Computed values

r2SCAN+D3(BJ)-ATM predicts that Ru1 Se2 (P6_3/mmc) has an average DOS within approximately ±0.2 eV of the Fermi level of 0.851 states/eV per atom, an arithmetic mean of the Voigt and Reuss shear moduli of 19.87 GPa, a Hill-averaged Young's modulus of 52.60 GPa, an energy relative to the pyrite phase of 373.2 meV per atom and a polycrystalline Poisson's ratio ν (Hill average) of 0.324.

PW91 gives γ-Ni an average DOS within approximately ±0.2 eV of the Fermi level of 1.674 states/eV per atom, an average electron speed at the Fermi level of 2.845 10⁵ m/s, a spin polarization ratio near the Fermi energy of -79.54 % and a maximum local spin moment of 0.628 μ_B. When it is measured, the ordered moment is 0.6 μB (for Ni, reduced to saturation at 0 K).

GGA-PBEsol predicts that fluorite-type NbH2 (Fm-3m) has an average DOS within approximately ±0.2 eV of the Fermi level of 0.332 states/eV per atom and an average electron speed at the Fermi level of 5.428 10⁵ m/s.

LAK predicts that Hf2Ti3N5 (R-3m) has an average DOS within approximately ±0.2 eV of the Fermi level of 0.360 states/eV per atom.

r²SCAN gives purple plague (AuAl2) (Fm-3m) (-0.5% uniaxial strain along [111]) an average DOS within approximately ±0.2 eV of the Fermi level of 0.294 states/eV per atom, an average electron speed at the Fermi level of 11.18 10⁵ m/s, an E_strain of 0.228 meV per atom and a σ_uniaxial (tensile > 0) of -0.783 GPa.

GGA-PBE predicts that Co1 Si2 Ta1 Zr1 (I-4m2) has an average DOS within approximately ±0.2 eV of the Fermi level of 0.663 states/eV per atom, a spin polarization ratio near the Fermi energy of -1.67 % and a maximum local spin moment of 1.123 μ_B.

GGA-PBE predicts that Fe1 Mn1 Ni6 (P4/mmm) (+2.4% biaxial strain in the (001) plane, other dimensions held) has an average DOS within approximately ±0.2 eV of the Fermi level of 0.725 states/eV per atom, a spin polarization ratio near the Fermi energy of -47.10 %, a maximum local spin moment of 3.441 μ_B, an E_strain of 15.01 meV per atom and a ⟨σ∥⟩ (tension positive) of 8.329 GPa.

PBE+D3(BJ) gives Ba1 Tl2 (P6/mmm) (remark: doubtful: it relaxed to a cell whose proportions differ from the given one's by over 8%) an average DOS within approximately ±0.2 eV of the Fermi level of 0.806 states/eV per atom and an average electron speed at the Fermi level of 5.630 10⁵ m/s.

GGA-PBEsol predicts that RhCo2Ni (Pmm2) (+1.2% uniaxial strain along [010]) has an average DOS within approximately ±0.2 eV of the Fermi level of 1.046 states/eV per atom, a spin polarization ratio near the Fermi energy of -42.18 % and a maximum local spin moment of 1.895 μ_B.

LDA predicts that CuO (P42/mmc) (+2.4% uniaxial strain along [001]) has an average DOS within approximately ±0.2 eV of the Fermi level of 0.544 states/eV per atom, an average electron speed at the Fermi level of 3.081 10⁵ m/s, an E_strain of 4.588 meV per atom and a σ_uniaxial (tensile > 0) of 5.891 GPa.

GGA-PBEsol predicts that Ag1 S1 (C2/c) (-2.4% biaxial strain in the (001) plane) has an average DOS within approximately ±0.2 eV of the Fermi level of 0.365 states/eV per atom, an average electron speed at the Fermi level of 5.864 10⁵ m/s, an E_strain of 4.426 meV per atom and a ⟨σ∥⟩ (tension positive) of -1.486 GPa.

GFN1-xTB (tight binding) gives C1 Si7 (Amm2) (+1% uniaxial strain along [010]) an average DOS within approximately ±0.2 eV of the Fermi level of 0.134 states/eV per atom, an E_strain of 0.863 meV per atom and a σ_uniaxial (tensile > 0) of 1.411 GPa.

GGA-PBEsol gives Fe2Co3PtNi2 (Pmmm) (-2% biaxial strain in the (001) plane) an average DOS within approximately ±0.2 eV of the Fermi level of 0.844 states/eV per atom, a spin polarization ratio near the Fermi energy of -53.00 %, a maximum local spin moment of 2.718 μ_B, an E_strain of 8.256 meV per atom and a ⟨σ∥⟩ (tension positive) of -5.813 GPa.

r²SCAN gives TaNb2C3 (P-6m2) (on the lattice of TaNb2N3) an average DOS within approximately ±0.2 eV of the Fermi level of 0.697 states/eV per atom.

rev-vdW-DF2 gives Hf1 Mo2 W2 Zr1 (Imm2) (at 9 GPa) an average DOS within approximately ±0.2 eV of the Fermi level of 0.476 states/eV per atom.

WC predicts that CaMg2Pb (P4/mmm) has an average DOS within approximately ±0.2 eV of the Fermi level of 0.545 states/eV per atom and an average electron speed at the Fermi level of 6.622 10⁵ m/s.